DFT results

Task: estimate the HSEsol result for Ca2AgGa (space group P4/mmm, No. 123).
Answer: theoretical band gap 0.0 eV

Q: What does r2SCAN give for Ga4SnSb2S (space group I-42m) (on the lattice of Ga4SnSb2Se) (remark: doubtful: the gap is so narrow that the bands may be crossed or inverted)?
A: The theoretical smallest direct gap is 0.144 eV.

Task: estimate the PET-OMAD-S (machine-learned potential) result for Ga5P3Sb2 (space group R3m) (on the lattice of In5P3Sb2).
Answer: lowest optical phonon at the zone centre (negative if imaginary) 38.13 cm⁻¹

Task: estimate the HSE06 result for NiAs-type titanium arsenide (space group P6_3/mmc, No. 194) (at 8 GPa).
Answer: theoretical band gap 0.0 eV

Task: estimate the MACE-MPA-0 (machine-learned potential) result for SrNi2SiGe (space group Fmm2).
Answer: volume 17 Å³ per atom

Task: estimate the SevenNet-l3i5 (machine-learned potential) result for MgCaZn3Te5 (space group Imm2, No. 44).
Answer: formation energy -0.7 eV per atom

Q: What does PET-MAD-S 1.6 (machine-learned potential) give for Sr2PbS4 (space group P2_1/m, No. 11)?
A: The formation energy is -1.4 eV per atom.

Task: estimate the HSE06 result for RbVBr6 (space group C2/m).
Answer: formation energy -1.0 eV per atom

Q: What does HISS give for zinc-blende aluminum arsenide (space group F-43m, No. 216) (+0.75% biaxial strain in the (110) plane)?
A: The theoretical smallest direct gap is 3.192 eV.
Experiment gives unstrained AlAs (cubic, F-43m) a smallest direct gap of 2.95 eV.

Q: What does AM05 give for ordered W0.375Mo0.625 (space group P4mm, No. 99)?
A: The theoretical band gap is 0.0 eV.

Task: estimate the r2SCAN result for ordered Al0.5In0.5O (space group I4mm, No. 107) (+2% uniaxial strain along [110], other dimensions held) (remark: without LO-TO splitting).
Answer: highest zone-center phonon frequency 622 cm⁻¹

Task: estimate the rVV10 result for BaSnO3 (barium tin oxide) (space group C2/m, No. 12).
Answer: volume 17 Å³ per atom
Measurements on BaSnO3 (Pm-3m) find a volume of 13.87 Å³/atom (diffraction).

Q: What does PBEsol give for Cs2YbCl4 (space group I4/mmm, No. 139)?
A: The lowest optical phonon at the zone centre (negative if imaginary) is 35.58 cm⁻¹.

Q: What does HSE06 give for FeCoPt2Ni4 (space group C222)?
A: The formation energy is -0.4 eV per atom.

Task: estimate the r2SCAN result for Ra2LuBiO6 (space group Fm-3m).
Answer: elastic Debye temperature 381.5 K

Q: What does PBEsol give for Cu2InAlTe4 (space group I-4, No. 82)?
A: The formation energy is -0.3 eV per atom.

Task: estimate the HSE06 result for defect zinc-blende Si3P4 (+1.5% biaxial strain in the (110) plane).
Answer: theoretical smallest direct gap 1.079 eV

Task: estimate the LDA (VWN) result for Sr2SeH2 (space group I4/mmm, No. 139) (remark: doubtful).
Answer: hole mass (harmonic mean over directions) 0.905 m_e

Task: estimate the HSE06 result for Mg2Cu6B (space group Fm-3m).
Answer: theoretical band gap 0.0 eV

Task: estimate the PBEsol result for Pt3Cu5 (space group R-3m, No. 166) (remark: without LO-TO splitting).
Answer: highest zone-center phonon frequency 257 cm⁻¹

Task: estimate the r2SCAN result for ordered Mg0.2Cd0.8Te (space group I-4, No. 82).
Answer: hole mass (harmonic mean over directions) 0.268 m_e

Task: estimate the r2SCAN result for Au (space group Fm-3m) (+3% biaxial strain in the (111) plane).
Answer: resistivity from phonons at 300 K (in the basal plane) 3.451 μΩ cm, resistivity from phonons at 300 K (along c) 2.924 μΩ cm, electron-phonon coupling constant λ 0.243 and electrons' mean free path at 300 K 27.44 nm
As measured, unstrained Au (Fm-3m) has a resistivity of 2.214 μΩ cm (polycrystal, 293 K, handbook value), a resistivity of 2.35 μΩ cm (DC) and an electron–phonon coupling constant of 0.13 (femtosecond pump-probe reflectivity).

Task: estimate the MACE-MPA-0 (machine-learned potential) result for HfNbSi2CGe3 (space group Cm).
Answer: bulk modulus 76 GPa

Q: What does MACE-MPA-0 (machine-learned potential) give for MnRh2Al3 (space group P4/mmm, No. 123) (+1% biaxial strain in the (110) plane) (remark: without LO-TO splitting)?
A: The highest zone-center phonon frequency is 329 cm⁻¹.